formula & symmetry & system & method & volume [Å³/atom] & lab value \\
\hline
IrGe2 & Fm-3m & - & r2SCAN & 17.3 & - \\
Ce$_3$NpO$_8$ & R-3m & - & r2SCAN & 13.4 & - \\
NaRh$_2$Sn & P6$_3$/mmc & no spin & r2SCAN & 23.4 & - \\
HfAu$_2$ & I4/mmm & - & r2SCAN & 18.4 & - \\
Mg32Se31 & Pm-3m & no spin & r2SCAN+rVV10 & 20.5 & - \\
Nb$_4$InAlC$_2$ & P-6m2 & - & r2SCAN & 15.2 & - \\
NaFe$_6$Ge$_6$ & Immm & - & r2SCAN & 13.9 & - \\
Ca$_2$CdP$_2$ & Cmc2$_1$ & - & optB86b-vdW & 23.2 & volume 23.95 Å³/atom (296 K, diffraction) \\
Mg$_2$HgZnSe$_4$ & I-42m & - & r2SCAN & 26.0 & - \\
Ba5CaMo4O18 & C2 & - & HSE06 & 14.7 & - \\
Mg$_2$ZnO$_3$ & Immm & - & r2SCAN & 9.4 & - \\
Pd$_{13}$Hg$_3$ & Amm2 & - & r2SCAN & 15.8 & - \\